Computed values

We ran WC on a sheet of WMoTe4 (+1.6% biaxial strain in its plane) and found that its calculated lowest direct band-gap energy E$_{dir}$ is 0.954 eV.

We ran PET-OMAD-S (machine-learned potential) on In$_{3}$Ga$_{2}$PSb$_{4}$ (R3m) and found that its wavenumber of the lowest-lying optical phonon at the Brillouin zone centre (negative if imaginary) is 26.68 cm-1.

When the scandium indium gallium nitride Sc$_{5}$In$_{2}$GaN$_{8}$ (Cm) is calculated with PET-OMAD-S+D3(BJ) (machine-learned potential), the ΔE$_{f}$ is -1.38 eV per atom.

When the nickel indium antimonide Ni$_{2}$InSb (Pmn2$_{1}$) (uniaxial strain ∥ [001]: -1.5%) is calculated with PBEsol, the mean atomic volume is 16.0 Å^3/atom.

We ran PBEsol on Ba$_{3}$Pb$_{2}$ intermetallic (P4$_{3}$2$_{1}$2) and found that its mean atomic volume is 39.7 Å^3/atom.

When Ag2Pb (Fm-3m) is calculated with PBE, the wavenumber of the lowest-lying optical phonon at the Brillouin zone centre (negative if imaginary) is 75.28 cm-1.

We ran PBE on hexagonal gallium(III) phosphide and found that its lattice constant a is 3.882 Å, its unit-cell edge length c is 6.395 Å, its mass density is 4.008 g/cm^3 and its average distance from each atom to its closest neighbor is 2.381 Å. Experiment gives GaP (F-43m) a density of 4.13 g/cm³ (theoretical density). Experiment gives GaP (P63mc) a = 3.839, c = 6.34 Å (nanostructure, powder X-ray diffraction).

We ran HSE06@PBE on quartz (silicon dioxide) (P3$_{1}$21) and found that its calculated band gap is 7.80 eV. Experiment gives it a band gap of 8.9 eV (hexagonal, direct).

We ran r2SCAN+rVV10 on boron nitride (Fmm2) (uniaxial strain ∥ [010]: -1%) and found that its calculated band gap is 3.80 eV. Measurements on unstrained BN (hexagonal, P63/mmc) find a band gap of 5.95 eV.

We ran PBEsol on TiGeO$_{4}$ (Cmmm) (ε$_{biax}$ = -0.5% in the (010) plane) (remark: without LO-TO splitting) and found that its highest phonon wavenumber at q = 0 (without LO–TO splitting) is 808 cm-1.

When the lead titanium hafnium sulfide PbTi$_{2}$HfS$_{6}$ (P4/mmm) is calculated with r2SCAN (remark: doubtful), the density of states within about 0.2 eV of the Fermi energy is 0.501 states/eV per atom.

We ran PBE+D3(BJ) on InAl$_{2}$BN$_{4}$ (Amm2) and found that its mass density is 3.451 g/cm^3, its average distance from each atom to its closest neighbor is 1.723 Å, its lattice constant a is 3.086 Å, its cell length b is 13.34 Å, its unit-cell edge length c is 11.02 Å and its ⟨d⟩ from the In site to its 3 NNs is 1.923 Å.

When In$_{3}$Ni$_{2}$ intermetallic (P$\bar{3}$m1) is calculated with PBEsol, the density of states within about 0.2 eV of the Fermi energy is 0.345 states/eV per atom.

When PtAgCu$_{2}$ intermetallic (R$\bar{3}$m) is calculated with EAM (force field), the wavenumber of the lowest-lying optical phonon at the Brillouin zone centre (negative if imaginary) is 31.19 cm-1.

When cubic SrTiO3 (Pm-3m) (+1.5% biaxial strain in the (001) plane, other dimensions held) is calculated with LDA, the average electron effective mass is 0.53 m_e. As measured, SrTiO3 (Pm-3m) has an electron mass of 1.3 m_e (density-of-states, degenerate n-type, Schottky barrier tunnelling).

When Cs3La3Si2I4 (Cc) is calculated with r2SCAN, the mean atomic volume is 45.5 Å^3/atom.

When the magnesium zinc telluride MgZn$_{2}$Te$_{3}$ (P3m1) is calculated with PBEsol, the calculated band gap is 1.30 eV.

When rock salt lanthanum antimonide (Fm$\bar{3}$m) (under 2 GPa pressure) is calculated with r2SCAN, the lattice constant a is 6.487 Å, the mass density is 6.344 g/cm^3, the average distance from each atom to its closest neighbor is 3.243 Å, the shortest La nearest-neighbour distance is 3.243 Å, the maximum distance from La to its first-shell neighbors is 3.243 Å and the (V − V$_{0}$)/V$_{0}$ is -3.352 %. Experiment gives LaSb (NaCl type (B1), Fm-3m) at ambient pressure a = 6.48 Å.

We ran PBE+U on the potassium niobium vanadium oxide K$_{2}$Nb$_{4}$V$_{2}$O$_{13}$ (C2/m) and found that its maximum local spin moment is 2.520 Bohr magnetons.

We ran LDA on zinc-blende GaN (F-43m) (remark: without LO-TO splitting) and found that its highest phonon wavenumber at q = 0 (without LO–TO splitting) is 593 cm-1. Experiment gives GaN (F-43m) a highest zone-centre phonon of 552 cm⁻¹.

When the potassium sodium iodide KNaI$_{2}$ (R$\bar{3}$m) (ε$_{biax}$ = +1.5% in the (0001) plane) is calculated with r2SCAN0, the calculated lowest direct band-gap energy E$_{dir}$ is 5.818 eV.

When LaLuGa2O6 (P4/mmm) is calculated with PBE, the mean atomic volume is 11.5 Å^3/atom.

We ran r2SCAN on In$_{4}$P$_{3}$Sb (Amm2) and found that its wavenumber of the lowest-lying optical phonon at the Brillouin zone centre (negative if imaginary) is 41.91 cm-1.

When CSi$_{3}$ (Pmn2$_{1}$) is calculated with PBE, the wavenumber of the lowest-lying optical phonon at the Brillouin zone centre (negative if imaginary) is 112.8 cm-1.

When HgMg$_{2}$SeTe$_{2}$ (I$\bar{4}$m2) is calculated with PET-OMAD-S (machine-learned potential), the ΔE$_{f}$ is -0.70 eV per atom.

We ran PBEsol on the indium aluminum nitride InAl$_{4}$N$_{5}$ (R$\bar{3}$m) (ε$_{biax}$ = -2.25% in the (0001) plane) (remark: without LO-TO splitting) and found that its highest phonon wavenumber at q = 0 (without LO–TO splitting) is 823 cm-1.

When Si$_{4}$C$_{3}$Ge (P$\bar{4}$3m) is calculated with r2SCAN+rVV10 (remark: doubtful), the density of states within about 0.2 eV of the Fermi energy is 0.097 states/eV per atom.

We ran PET-OMat-S (machine-learned potential) on 4H diamond (carbon) and found that its G$_{VRH}$ is 505.8 GPa, its Young's modulus (Voigt–Reuss–Hill average) is 1086 GPa, its elastic stiffness c11 is 1132 GPa, its elastic stiffness c12 is 113.0 GPa, its elastic stiffness c13 is 28.24 GPa and its elastic stiffness c33 is 1216 GPa. In the lab, C (cubic, Fd-3m) shows a shear modulus of 532.23 GPa (298 K, quasi-isotropic). In the lab, C (diamond, Fd-3m) shows a Young's modulus of 1000 GPa (298 K).

We ran PBE on the titanium tantalum tungsten nitride TiTaW$_{2}$N$_{4}$ (P3m1) (under 4.5 GPa pressure) and found that its density of states within about 0.2 eV of the Fermi energy is 0.500 states/eV per atom.

When iron(III) chloride (Pm$\bar{3}$m) (under 2 GPa pressure) is calculated with PBEsol, the calculated band gap is 0.62 eV.

When a two-dimensional (2D) nanosheet of chromium molybdenum oxide CrMoO$_{6}$ is calculated with PBEsol (remark: doubtful), the VBM depth below vacuum is 8.64 eV.

When Cs2YAgF6 (Fm-3m) (+1.5% biaxial strain in the (110) plane) is calculated with HSE06@PBE, the calculated lowest direct band-gap energy E$_{dir}$ is 5.561 eV.